DFT results

Crystal  Space group  System  Functional  Remark  Maximum zone-center phonon frequency (no LO-TO splitting) [cm⁻¹]  measured
SnZnCa  F-43m, No. 216  -  PBEsol  without LO-TO splitting  207  -
ramsdellite-type TiO2  -  at a pressure of 10 GPa  GFN1-xTB (tight binding)  without LO-TO splitting  799  TiO2 (rutile, P42/mnm) at ambient pressure: highest zone-centre phonon 826 cm⁻¹ (Raman)
CuBaGe3  I4mm, No. 107  lattice parameters set to BaAuGe3 values  PBEsol  without LO-TO splitting  185  -
Mg4CsSb3  P4/mmm, No. 123  at a pressure of 2 GPa  PBEsol  without LO-TO splitting  284  -
hcp Al  P63/mmc, No. 194  +1.2% shear, axes [1-100] and [0001]  EAM (force field)  without LO-TO splitting  290  -
CdAg2Se4  I41/a, No. 88  at a pressure of 4 GPa  PBEsol  doubtful: the cell's symmetry or starting geometry may have kept it from a lower structure; without LO-TO splitting  252  -
HfTaNbC3  I4mm  -  SevenNet-l3i5 (machine-learned potential)  without LO-TO splitting  654  -
PbGe3Se2Te2  Cm, No. 8  -  PBEsol  without LO-TO splitting  173  -
Cu2ScLaO2Te2  P4mm, No. 99  -  PBEsol  without LO-TO splitting  449  -
Co2TaB4  Immm, No. 71  -  PET-OMat-S (machine-learned potential)  without LO-TO splitting  796  -
SnPb4Te5  C2/m, No. 12  -  PET-MAD-S 1.6 (machine-learned potential)  without LO-TO splitting  104  -
Cu4TiAgPt4  Pmmm, No. 47  -  EAM (force field)  doubtful: it relaxed to a cell whose proportions differ from the given one's by over 8%; without LO-TO splitting  263  -
AlTaNb  Imma, No. 74  -  vdW-DF-cx  without LO-TO splitting  509  -
PtNiSb2  P-3m1, No. 164  -  PBEsol  without LO-TO splitting  238  -
AlGa2N2Sb  P3m1, No. 156  -  PBEsol  without LO-TO splitting  651  -
Pt5SiP  P4/mmm  -  PET-OMat-S (machine-learned potential)  without LO-TO splitting  358  -
Nb2Pd  Fmmm  -  PET-MAD-S 1.6 (machine-learned potential)  without LO-TO splitting  219  -
TlBiF6  R-3, No. 148  +1.2% (10-10) biaxial strain  r2SCAN  without LO-TO splitting  508  -
hexagonal La2O3  P-3m1  +1.6% biaxial strain in the (10-10) plane  r2SCAN  without LO-TO splitting  439  unstrained La2O3 (P-3m1): highest zone-centre phonon 408 cm⁻¹ (single crystal, Raman spectroscopy)
V2B3  Cmcm, No. 63  -1% (001) biaxial strain  MACE-MPA-0 (machine-learned potential)  without LO-TO splitting  920  -
MgSrTe2  R-3m, No. 166  -  MACE-MPA-0 (machine-learned potential)  without LO-TO splitting  208  -
InGaSe2  P3m1  at 1.5 GPa  HSE06+D3  without LO-TO splitting  279  -
NiSiO3  R-3, No. 148  -0.75% uniaxial deformation along [0001]  HSE06  without LO-TO splitting  807  -
LaHfIr2  P4/mmm  -  HSE06  without LO-TO splitting  184  -
ZnMgGeS4  I-4, No. 82  -1.2% uniaxial deformation along [110]  PBEsol  without LO-TO splitting  386  -
PbSiN2  I-42d, No. 122  -  PBEsol  without LO-TO splitting  949  -
CaWO4  I41/a  +3.38% shear strain between [110] and [001]  r2SCAN  without LO-TO splitting  925  unstrained CaWO4 (I41/a): highest zone-centre phonon 910 cm⁻¹ (spontaneous Raman)
AuRbF6  R-3m, No. 166  -  optPBE-vdW  without LO-TO splitting  587  -
SrAlO3  Pm-3m  +4.5% shear strain between [110] and [001]  r2SCAN  without LO-TO splitting  639  -
ordered Mg0.75Cd0.25Te0.25S0.75  R3m, No. 160  -1% uniaxial deformation along [11-20]  r2SCAN  without LO-TO splitting  322  -
Ga2SrSe2Te2  Cccm, No. 66  -  PBEsol  without LO-TO splitting  259  -
AlAg2Ba  R-3m, No. 166  -  PET-MAD-S 1.6 (machine-learned potential)  without LO-TO splitting  241  -